strontianite (SrCO3) (space group Pnma) | LAK | enthalpy of formation: -2.48 eV per atom; vs lab value: formation enthalpy = -1220.1 kJ/mol (298 K)
Cs2CrO4 (space group Pnma) | GGA-PBE | enthalpy of formation: -2.06 eV per atom; vs lab value: formation enthalpy = -341.57 kcal/mol (298 K)
Ru2TiGe (space group Fm-3m), on the r2SCAN structure | RPA (remark: from hcp Ti) | enthalpy of formation: -0.74 eV per atom
orthorhombic ZnSiN2 (space group Pna21, No. 33) | HSE | enthalpy of formation: -0.88 eV per atom
B2 HfRu (space group Pm-3m, No. 221) | GGA-PBEsol | enthalpy of formation: -0.76 eV per atom; vs lab value: formation enthalpy = -183.6 kJ/mol (calorimetry)
PdGa (space group P213) | BEEF-vdW, with its ensemble's spread | enthalpy of formation: -0.61 eV per atom; vs lab value: formation enthalpy = -0.7421 eV/atom (powder, direct synthesis calorimetry)
hexagonal CrH | HSE06+D3 | enthalpy of formation: -0.02 eV per atom; vs lab value: formation enthalpy = -6 kJ/mol (298 to 423 K)
rock-salt EuTe | PBE0 | enthalpy of formation: -1.96 eV per atom; vs lab value: formation enthalpy = -2.021 eV/atom
ErSi (space group Cmcm, No. 63) | revTPSS | enthalpy of formation: -0.94 eV per atom
orthorhombic Ni4B3 | GGA-PBEsol | enthalpy of formation: -0.34 eV per atom; vs lab value: formation enthalpy = -179.1 kJ/mol (orthorhombic, 298 K)
CeRh3 (space group Pm-3m, No. 221), at the r2SCAN geometry | RPA | enthalpy of formation: -0.63 eV per atom
cubic BAs (space group F-43m) | vdW-DF2 | enthalpy of formation: 0.08 eV per atom
Pd2TiIn (space group Fm-3m, No. 225) | rVV10 | enthalpy of formation: -0.53 eV per atom
L12 FePd3 (space group Pm-3m) | revPBE | enthalpy of formation: -0.12 eV per atom; vs lab value: formation enthalpy = -63.99 kJ/mol (high-temperature direct synthesis calorimetry)
B1 RbI | revPBE+D3 | enthalpy of formation: -1.53 eV per atom; vs lab value: formation enthalpy = -333.9 kJ/mol (B1, 298.15 K)
K2EuGeSe5 (space group P21/c, No. 14) | PBE+D3 | enthalpy of formation: -1.07 eV per atom
Ga2Sn2S5 (space group Pna21, No. 33) | OFR2 | enthalpy of formation: -0.63 eV per atom
1T-TiSe2 (space group P-3m1) | r2SCAN+D4 | enthalpy of formation: -1.31 eV per atom
rock-salt GdAs | AM05 | enthalpy of formation: -1.53 eV per atom; vs lab value: formation enthalpy = -74.4 kcal/mol, or -1.61 eV/atom (NaCl structure)
marcasite RuP2 | GGA-PBE | enthalpy of formation: -0.63 eV per atom
pyrite-type SiAs2 (space group Pa-3, No. 205) | vdW-DF-cx | enthalpy of formation: 0.00 eV per atom; vs lab value: SiAs2 (Pbam): formation enthalpy = -11.1 kJ/mol (298 K, direct synthesis drop calorimetry)
Gd(NO3)(OH)2 (space group P21, No. 4) | revPBE+D3 | enthalpy of formation: -1.46 eV per atom
Bi2CdS4 (space group C2/m, No. 12) | OFR2 | enthalpy of formation: -0.50 eV per atom
eta-AuSn4 (space group Ccce, No. 68), at the r2SCAN geometry | RPA (remark: from white Sn) | enthalpy of formation: -0.07 eV per atom; vs lab value: AuSn4 (Aea2): formation enthalpy = -39.5 kJ/mol (solution calorimetry)
ScAu2 (space group I4/mmm) | HSEsol | enthalpy of formation: -0.88 eV per atom; vs lab value: formation enthalpy = -250.2 kJ/mol (high-temperature direct synthesis calorimetry)
zinc-blende AlP (space group F-43m) | r2SCAN+D3 | enthalpy of formation: -0.73 eV per atom; vs lab value: formation enthalpy = -164.4 kJ/mol (zincblende, 298.15 K)
tetragonal TlInTe2 (space group I4/mcm, No. 140) | GGA-PBEsol | enthalpy of formation: -0.33 eV per atom
alpha-Co2Si | PET-OMATPES (a learned potential that was trained on r2SCAN), at its own relaxed structure and not DFT's | enthalpy of formation: -0.34 eV per atom; vs lab value: formation enthalpy = -27.6 kcal/mol (Co2Si type, orthorhombic)
Cd12Ge17B8O58 (space group P-4, No. 81) | PBE0 | enthalpy of formation: -1.77 eV per atom
ScAlO3 perovskite (space group Pnma) | DFT-LDA | enthalpy of formation: -3.68 eV per atom
orthorhombic SmAlO3 | SCAN | enthalpy of formation: -3.65 eV per atom; vs lab value: formation enthalpy = -1790 kJ/mol (perovskite, 298 K)
Nb5Ga3 (space group I4/mcm, No. 140) | vdW-DF-cx | enthalpy of formation: -0.36 eV per atom; vs lab value: formation enthalpy = -212 kJ/mol (give or take 0.018, by direct synthesis calorimetry)